## PbMnCl6 (Pmma)
DFT-LDA results
volume per atom: 23.6 Å³/atom

## Zr4AlN3 (P6_3/mmc), at 10 GPa
PET-OMAD-S (machine-learned potential) results
volume per atom: 13.2 Å³/atom

## LiMg7 (P-6m2)
r²SCAN results
volume per atom: 22.1 Å³/atom

## rock-salt CsCl (Fm-3m)
MS2 results
volume per atom: 42.8 Å³/atom
experiment: volume 43.24 Å³/atom (diffraction)

## rutile SnO2, +1.5% uniaxial strain along [001]
GGA-PBEsol results
volume per atom: 12.3 Å³/atom
experiment: unstrained SnO2 (P42/mnm): volume 11.92 Å³/atom (diffraction)

## AlBN2 (Pmm2)
MACE-MPA-0+D3(BJ) (machine-learned potential) results
remark: doubtful: it relaxed to a cell whose proportions differ from the given one's by over 8%
volume per atom: 12.5 Å³/atom

## Zn2ScAl3O8 (R-3m), +1.6% biaxial strain in the (0001) plane
WC results
volume per atom: 10.3 Å³/atom

## Ga2Al2P3As (Amm2)
GGA-PBEsol results
volume per atom: 20.9 Å³/atom

## ThSbTe (P4/nmm)
GGA-PBEsol results
volume per atom: 28.9 Å³/atom

## NaLi2H3 (P-3m1)
GGA-PBE results
volume per atom: 10.0 Å³/atom

## MgPbZrHfO6 (I-4)
GGA-PBEsol results
volume per atom: 12.7 Å³/atom

## Y2TaNbO8 (P2)
GGA-PBEsol results
volume per atom: 12.1 Å³/atom